Calculated properties

| Formula | Space group | Case | Functional | Volume [Å³/atom] | expt. |
|---|---|---|---|---|---|
| Sn₅S₂Se₃ | No. 139 | - | DFT (LDA) | 25 | - |
| Sc₄Se₃STe₂ | No. 5 | +2% biaxial strain in the (010) plane | PET-MAD-S 1.6+D3(BJ) (machine-learned potential) | 27 | - |
| ZnGaAsS | R3m | - | MACE-MPA-0 (machine-learned potential) | 22 | - |
| RhPSe | P213 | - | DFT-r2SCAN | 16 | - |
| Ba2CaCl6 | P-62m | - | r²SCAN+D3(BJ) | 26 | - |
| Cs₃TeH | No. 221 | - | PET-OMat-S+D3(BJ) (machine-learned potential) | 40 | - |
| WCdAl2 | I4/mmm | - | vdW-DF3-opt2 | 16 | - |
| ZrPdSn | No. 194 | - | DFT-r2SCAN | 19 | ZrPdSn (F-43m): volume = 21.05 Å³/atom (diffraction) |